First-principles data

[DFT-r2SCAN] cesium ruthenium oxide CsRuO3 [P-6m2]: theoretical band gap = 1.2 eV
[DFT-r2SCAN] Mn-Al compound Mn5Al8 [I4/mmm]: theoretical band gap = 0.0 eV
[DFT-HSE06] KNaO4S [I-4]: theoretical band gap = 6.7 eV
[r²SCAN+U] barium dysprosium nickel oxide BaDy2NiO5 [Pnma] (remark: 4f levels left out): theoretical band gap = 2.4 eV
[DFT-r2SCAN] yttrium scandium selenide YScSe2 [R-3m], spin-paired calculation: theoretical band gap = 0.0 eV
[r²SCAN+rVV10] manganese iron selenide MnFe3Se4 [I-42m]: theoretical band gap = 0.4 eV
[an optimally tuned hybrid] Li3VO4 [P63mc]: theoretical band gap = 7.0 eV; vs observed: Li3VO4 (Pmn21): optical gap = 3.87 eV (single crystal, UV-visible transmission edge)
[DFT-HSE06] barium lead bromide Ba3PbBr8 [I4/mmm]: theoretical band gap = 4.6 eV
[r²SCAN+rVV10] Al2Cu2S3Se [C2]: theoretical band gap = 2.0 eV
[DFT-r2SCAN] chromium cobalt boride CrCoB [Pnma]: theoretical band gap = 0.0 eV
[HSE06 with spin-orbit coupling] Li-Ti-Pt-In compound LiTiPtIn [F-43m]: theoretical band gap = 1.4 eV
[DFT-HSE06] NaO3P [P21/c]: theoretical band gap = 7.3 eV
[DFT-HSE06] NaO6ScSi2 [C2/c]: theoretical band gap = 7.1 eV
[DFT-HSE06] Ac4Ni3O9 [I4mm]: theoretical band gap = 1.4 eV
[DFT-r2SCAN] sodium beryllium cobalt oxide Na2BeCoO4 [Pc]: theoretical band gap = 1.4 eV
[DFT-HSE06] O7P2Th [R-3m]: theoretical band gap = 7.0 eV
[r²SCAN+U] chromium fluoride Cr2F5 [Imma]: theoretical band gap = 2.5 eV
[DD-r²SCANH with spin-orbit coupling] Rb3BiF6 [R-3]: theoretical band gap = 8.4 eV
[DFT-HSE06] inverse perovskite BaF3Li: theoretical band gap = 8.8 eV; vs observed: optical gap = 10.08 eV (single crystal, VUV absorption edge)
[DFT-HSE06] TlCu2IBr2 [Cmcm]: theoretical band gap = 3.0 eV
[r²SCAN+rVV10] GeK2Sc2Se5 [R3m]: theoretical band gap = 1.3 eV
[r²SCAN+U] nickel aluminum chromium oxide NiAlCrO4 [Imma]: theoretical band gap = 2.8 eV
[DFT-HSE06] Cs-Hg-Sn compound Cs2HgSn [Cmcm]: theoretical band gap = 0.7 eV
[DFT-HSE06] KLi2Bi [Fm-3m]: theoretical band gap = 1.2 eV
[DFT-HSE06] ClRb5S2 [P21/c]: theoretical band gap = 2.8 eV
[DD-r²SCANH with spin-orbit coupling] thallium lutetium tantalum oxide TlLuTa2O8 [C2]: theoretical band gap = 4.0 eV
[DD-RSH-CAM with spin-orbit coupling] Cs2Si2S5 [I-42m]: theoretical band gap = 5.1 eV
[DFT-r2SCAN] MgNiS4 [P21/c]: theoretical band gap = 1.1 eV
[r²SCAN+rVV10] InSe3Si [C2/m]: theoretical band gap = 1.4 eV
[r²SCAN+rVV10] CaMnO3 [Pm-3m]: theoretical band gap = 1.2 eV; vs observed: CaMnO3 (Pnma): optical gap = 1.55 eV (at room temperature, from the onset of optical conductivity)
[r²SCAN+rVV10] Rb2NaSbCl6 [Fm-3m]: theoretical band gap = 3.4 eV
[HSEsol] cesium thallium lutetium selenide CsTlLu2Se4 [P2/m]: theoretical band gap = 2.0 eV